otavite (CdCO3) (R-3c)
functional: vdW-DF2
mean atomic volume: 12.4 Å^3/atom
experiment: volume = 11.39 Å³/atom (diffraction)

orthorhombic HgSO₄ (Pmn2₁)
functional: HSE06
mean atomic volume: 13.2 Å^3/atom
experiment: volume = 12.59 Å³/atom (diffraction)

B6P (R-3m)
functional: optB88-vdW
mean atomic volume: 8.8 Å^3/atom

skutterudite RhAs₃
functional: revTPSS
mean atomic volume: 19.0 Å^3/atom
experiment: volume = 18.86 Å³/atom (diffraction)

D022 NbAl₃ (I4/mmm)
functional: revPBE+D3
mean atomic volume: 15.1 Å^3/atom

α-YAl₃
functional: PBE
mean atomic volume: 19.8 Å^3/atom

tetragonal Sr₃Cu₂Sc₂O₅S₂ (I4/mmm)
functional: LDA
mean atomic volume: 14.4 Å^3/atom
experiment: volume = 15.42 Å³/atom (diffraction)

alpha-Na₂B₄O₇
functional: r²SCAN0
mean atomic volume: 11.1 Å^3/atom
experiment: volume = 10.13 Å³/atom (diffraction)

hexagonal ScOs₂ (P6₃/mmc)
functional: LAK
mean atomic volume: 16.9 Å^3/atom

cubic GdPd₃ (Pm-3m)
functional: AM05
mean atomic volume: 16.9 Å^3/atom
experiment: volume = 16.98 Å³/atom (diffraction)

hcp Os
functional: BEEF-vdW
mean atomic volume: 14.3 Å^3/atom
experiment: volume = 13.98 Å³/atom (diffraction)

Heusler alloy Ru₂TiGe
functional: r²SCAN+D3
mean atomic volume: 13.6 Å^3/atom

Co3S4 (Fd-3m)
functional: r²SCAN-L
mean atomic volume: 15.1 Å^3/atom
experiment: volume = 14.91 Å³/atom (diffraction)

rhombohedral TiF₃ (R-3c)
functional: PBE0
mean atomic volume: 15.3 Å^3/atom
experiment: volume = 14.53 Å³/atom (diffraction)

monoclinic CsInTe₂ (C2/c)
functional: B3LYP
mean atomic volume: 47.7 Å^3/atom
experiment: volume = 42.56 Å³/atom (293 K, diffraction)

Heusler Co₂FeSi
functional: PBEsol
mean atomic volume: 10.7 Å^3/atom

hexagonal InGaO₃ (P6₃/mmc)
functional: r²SCAN+rVV10
mean atomic volume: 11.4 Å^3/atom
experiment: volume = 11.42 Å³/atom (diffraction)

hexagonal Y₅Si₃ (P6₃/mcm)
functional: PET-OMATPES (a learned potential that was trained on r²SCAN), at its own relaxed structure and not DFT's
mean atomic volume: 24.8 Å^3/atom

cubic SrF2 (Fm-3m)
functional: PET-MAD (a learned potential that was trained on r²SCAN), at its own relaxed structure and not DFT's
mean atomic volume: 16.2 Å^3/atom
experiment: volume = 15.54 Å³/atom (diffraction)

C14 TiCr₂ (P6₃/mmc)
functional: SCAN
mean atomic volume: 13.1 Å^3/atom
experiment: volume = 14.05 Å³/atom (diffraction)

cubic Tl₃TaS₄ (I-43m)
functional: PBE0
mean atomic volume: 29.6 Å^3/atom
experiment: volume = 28.20 Å³/atom (diffraction)

zincblende MgS
functional: r²SCAN+D3
mean atomic volume: 22.4 Å^3/atom
experiment: MgS (Fm-3m): volume = 17.61 Å³/atom (diffraction)

orthorhombic CaZn₂ (Imma)
functional: r²SCAN+D4
mean atomic volume: 20.4 Å^3/atom

antiferroelectric KCN
functional: vdW-DF-cx
mean atomic volume: 22.7 Å^3/atom

orthorhombic K₂Hg₃Sn₂S₈ (Aea2)
functional: r²SCAN
mean atomic volume: 28.3 Å^3/atom
experiment: volume = 27.20 Å³/atom (293 K, diffraction)

trigonal Pd₂In₃ (P-3m1)
functional: r²SCAN0
mean atomic volume: 19.6 Å^3/atom

zircon-type ScPO₄ (I4₁/amd)
functional: SCAN
mean atomic volume: 10.4 Å^3/atom
experiment: volume = 10.43 Å³/atom (diffraction)

monoclinic Rb₂Zn₃(SeO₃)₄ (P2₁/c)
functional: RPBE
mean atomic volume: 20.8 Å^3/atom
experiment: volume = 17.32 Å³/atom (293 K, diffraction)

Na2SiO3 (Cmc21)
functional: PET-OMATPES (a learned potential that was trained on r²SCAN), at its own relaxed structure and not DFT's
mean atomic volume: 12.6 Å^3/atom
experiment: volume = 12.58 Å³/atom (diffraction)

Ru2VSi (Fm-3m)
functional: revTPSS
mean atomic volume: 12.7 Å^3/atom

hexagonal VSi₂
functional: revTPSS
mean atomic volume: 12.4 Å^3/atom
experiment: volume = 12.82 Å³/atom (diffraction)

bertrandite Be₄Si₂O₇(OH)₂
functional: PBEsol, at 300 K with vibrations, on the crystal relaxed again in that
mean atomic volume: 9.1 Å^3/atom
experiment: volume = 8.94 Å³/atom (diffraction)